With PBEsol, we obtain for antifluorite potassium hexachlororhenate(IV) [Fm-3m] (remark: not the ground state) a largest local spin magnetic moment μ$_{spin}$ of 2.292 Bohr magnetons and an optical transition energy (median) of 7.952 eV. Measurements on it find an ordered moment of 2.7 μB (for Re, neutron diffraction).

With HLE16, we obtain for RhSeSO$_{8}$ [Cm] a largest local spin magnetic moment μ$_{spin}$ of 0.549 Bohr magnetons.

Calculations on manganese difluoride [I4/mmm] with r2SCAN yield a largest local spin magnetic moment μ$_{spin}$ of 4.389 Bohr magnetons. When MnF2 (rutile, P42/mnm) is measured, the ordered moment is 5 μB (for Mn).

Calculations on CrCoY$_{2}$O$_{6}$ [R-3] with PBEsol+SOC yield a largest local spin magnetic moment μ$_{spin}$ of 2.533 Bohr magnetons and a maximum absolute m$_{orb}$ over all atomic sites of 0.024 Bohr magnetons.

With HSE06, we obtain for PtMo$_{2}$VSe$_{8}$ [P2/m] (remark: doubtful) a largest local spin magnetic moment μ$_{spin}$ of 1.810 Bohr magnetons.

With r2SCAN, we obtain for AuPd$_{4}$Fe [Pmmm] (↑↓↑↓ spin order) a largest local spin magnetic moment μ$_{spin}$ of 3.555 Bohr magnetons and an energy relative to the FM-initialized state of 115.2 meV per Fe atom.

Calculations on In$_{2}$MnS$_{2}$Se$_{2}$ [C2] (up-up-down spin configuration) with LDA yield a largest local spin magnetic moment μ$_{spin}$ of 4.329 Bohr magnetons and an energy relative to the solution from a ferromagnetic initial guess of -17.95 meV per Mn atom.

Calculations on OsLaSbO$_{6}$ [P312] with LDA yield a largest local spin magnetic moment μ$_{spin}$ of 1.337 Bohr magnetons.

With LDA+U, we obtain for double perovskite barium manganese tungstate (remark: not the ground state) a largest local spin magnetic moment μ$_{spin}$ of 4.489 Bohr magnetons. When Ba2MnWO6 (Fm-3m) is measured, the ordered moment is 4.5 μB (cubic double perovskite, for Mn, 2 K, neutron powder diffraction).

Calculations on MoPbF$_{6}$ [P312] (-1.5% [0001] uniaxial strain) with r2SCAN yield a largest local spin magnetic moment μ$_{spin}$ of 1.713 Bohr magnetons, a strain energy per atom of 0.161 meV/atom and a uniaxial normal stress (compression negative) of -0.380 GPa.

Calculations on PuRbCO$_{5}$ [P6$_{3}$/mmc] with HSE06 yield a largest local spin magnetic moment μ$_{spin}$ of 3.259 Bohr magnetons.

Calculations on Fe$_{3}$MnSi$_{4}$ [R3] (biaxial ε$_{∥}$ = -1.6%, (0001) plane) with PBEsol (remark: doubtful: the smearing may have much effect on the result) yield a largest local spin magnetic moment μ$_{spin}$ of 0.469 Bohr magnetons.